First-principles data

- Sc3In2GaN6 in P2/m, monoclinic: GGA-PBE electron effective mass m* 0.51 m₀
- corundum-type indium oxide in R-3c, rhombohedral: PBEsol+D3 mean atomic volume 12.9 Å³ per atom; vs lab value: volume = 12.61 Å³/atom (diffraction)
- 2H-LiNbS2, point defect V_Nb^{0}, 32-atom host supercell, chemical potentials taken from the elemental phases: PET-OMat-S (machine-learned potential) energy of formation 4.57 eV
- GaAlNAs in R3m: GGA-PBE a-axis length 3.622 Å, c 18.10 Å, mass density 4.498 g/cm3, average nearest-neighbor distance ⟨d_NN⟩ 2.078 Å, avg. distance from As to its 4 NNs 2.396 Å
- GaAlSb2 in P3m1, trigonal: SevenNet-0+D3(BJ) (machine-learned potential) mean atomic volume 29.0 Å³ per atom
- In2AlAs3 (100) in I-4m2, tetragonal, 4.2 Å thin film: r²SCAN CBM depth below vacuum 3.53 eV
- hexagonal vanadium disilicide (0001), 4.2 Å thin film: LDA WF 4.73 eV; vs lab value: VSi2 (P6222): work function = 3.2 eV (298 K)
- TlTaS3 (010) in Pnma, orthorhombic, 5.3 Å thin film: LAK (remark: doubtful: it includes the strain energy of another functional's geometry) surface formation energy 0.37 J m⁻²